Formula, Space group, Case, Functional, ΔH_f [eV/atom], measured
trigonal GaZnV₂N, P3m1, ISPIN = 1, r2SCAN, -0.6, -
trigonal AlGaNi₂Si, P3m1, -, r2SCAN, -0.5, -
tetragonal MgSeO₄, I4₁/a, -, r2SCAN, -1.5, MgSeO4 (phase not stated): formation enthalpy -968.51 kJ/mol (298 K)
Hf2IrPt5, P-62m, -, r2SCAN, -1.0, -
tetragonal Rb₂CsBN₂, I4/mmm, -, r2SCAN+rVV10, -0.6, -
L21 InMnNi₂, -, -, r2SCAN, -0.2, "formation enthalpy -98 kJ/mol (give or take 0.021, by direct reaction calorimetry)"
cubic BeCo₂Si, Fm3̄m, -, r2SCAN, -0.5, -
trirutile MgBi₂O₆, -, -, r2SCANh, -1.4, -
orthorhombic ZnB₄O₇, Cmcm, -, r2SCAN+rVV10, -2.5, -
high-temperature BaSiO₃, -, -, r2SCAN+rVV10, -3.3, formation enthalpy -1623.6 kJ/mol (298 K)
orthorhombic Ga₃Fe₆Mn₃Ge₂, Amm2, -, r2SCAN, -0.1, -
BaLaCu4, P6/mmm, -, r2SCAN, -0.1, -
trigonal Re₃Mo₉Zr₄Y₂, P3̄m1, -, PBE, -0.1, -
orthorhombic AlZn₃NaS₅, Pmn2₁, -, r2SCAN+rVV10, -1.1, -
rhombohedral SnLi₂PoO₆, R3, -, r2SCAN+rVV10, -1.6, -
Nb3Au2, I4/mmm, -, r2SCAN+rVV10, -0.2, -
tetragonal TlRuSc₂, P4/mmm, -, r2SCAN+rVV10, -0.6, -
tetragonal Pa₉Th, P4/nmm, -, PBEsol, 0.0, -
rhombohedral SnBaAs₂O₆, R3̄m, -, PBEsol, -1.8, -
trigonal ordered Cs₀.₅KNa₀.₅VO₃F, P3̄m1, -, r2SCAN, -2.7, -
K3La2InO6, C2/m, -, r2SCAN, -2.5, -
monoclinic ordered Mg₀.₅Zn₂.₅N₂, C2, -, r2SCAN, -0.1, -
cubic RhScSb, F4̄3m, -, r2SCAN, -1.1, -
monoclinic Zn₂Be₄Ca₃As₆, C2/c, -, r2SCAN+rVV10, -0.8, -